Computed values

| Crystal | Space group | Case | Functional | Remark | V/N [Å^3/atom] | experimental value |
|---|---|---|---|---|---|---|
| GeO₄Ti | Cc, #9 | -2% (100) biaxial strain | rigid-ion Morse (force field) | doubtful | 21.3 | - |
| Cu2Sb-type manganese aluminum germanide | P4/nmm, #129 | +2% strain applied along the [001] axis | r²SCAN | - | 15.0 | unstrained MnAlGe (P4/nmm): volume = 15.15 Å³/atom (diffraction) |
| BaMgNa₂ | Fm3̄m, #225 | - | HSE06 | - | 38.5 | - |
| Zr2MnCo6Sn3 | Immm | - | r2SCAN+rVV10 | - | 14.5 | - |
| AgCuY | I4mm, #107 | - | r2SCAN-L | - | 19.6 | - |
| Mg₄OSe₃ | Pm3̄m, #221 | - | LDA | - | 17.4 | - |
| HfInZr | I4mm, #107 | - | N12 | - | 21.8 | - |
| SnHfSi2O8 | C2/m | - | r2SCAN+rVV10 | - | 9.9 | - |